First-principles data

AlTi<sub>2</sub>C MAX phase (P6<sub>3</sub>/mmc); revPBE+D3; net magnetization: 0.0 μB per atom
PdMn (Pm-3m); vdW-DF3-opt2 (remark: in its own antiferromagnetic order); net magnetization: 0.0 μB per atom
cubic chromium nitride; LAK (remark: in its own antiferromagnetic order); net magnetization: 0.0 μB per atom
chromium arsenide (Pnma); vdW-DF-cx (remark: in its own antiferromagnetic order); net magnetization: 0.0 μB per atom [expt.: CrAs (zincblende, F-43m): saturation moment per atom = 1.5 μB (film, 300 K, epitaxial on GaAs(001), field in plane, SQUID magnetometry)]
Fe<sub>4</sub>CaSb<sub>12</sub> (Im-3); r2SCAN0 (remark: in its own antiferromagnetic order); net magnetization: 0.0 μB per atom
Cr3Si-type V<sub>3</sub>Ge; r2SCAN+D4; net magnetization: 0.1 μB per atom
Na2MnGe2Se6 (I4/mcm); r2SCAN0 (remark: in its own antiferromagnetic order); net magnetization: 0.0 μB per atom
VLaI<sub>5</sub>O<sub>16</sub> (P2<sub>1</sub>/c); HSE06; net magnetization: 0.0 μB per atom
hexagonal InSc<sub>3</sub> (P6<sub>3</sub>/mmc); BEEF-vdW; net magnetization: 0.4 μB per atom [expt.: saturation moment per atom = 0.05 μB]
hetaerolite (zinc manganite); r2SCAN+D4 (remark: in its own antiferromagnetic order); net magnetization: 0.0 μB per atom
vuorelainenite (V<sub>2</sub>MnO<sub>4</sub>); HSE06; net magnetization: 0.4 μB per atom [expt.: saturation moment per atom = 0.3 μB (spinel, 4.2 K)]
trirutile cobalt antimonate; r2SCAN0 (remark: in its own antiferromagnetic order); net magnetization: 0.0 μB per atom
skutterudite Os<sub>4</sub>LaSb<sub>12</sub>; r2SCAN+rVV10; net magnetization: 0.0 μB per atom
Ho-211 (BaHo2CuO5); B3LYP (remark: in its own antiferromagnetic order; 4f moments left out); net magnetization: 0.0 μB per atom
B20 MnSi (P213); PBE; net magnetization: 0.5 μB per atom [expt.: saturation moment per atom = 0.2 μB (below Curie temperature)]
Heusler MnCo<sub>2</sub>Si (Fm-3m); BLYP; net magnetization: 1.2 μB per atom [expt.: saturation moment per atom = 1.268 μB (L2_1 full Heusler, 4 K, neutron diffraction)]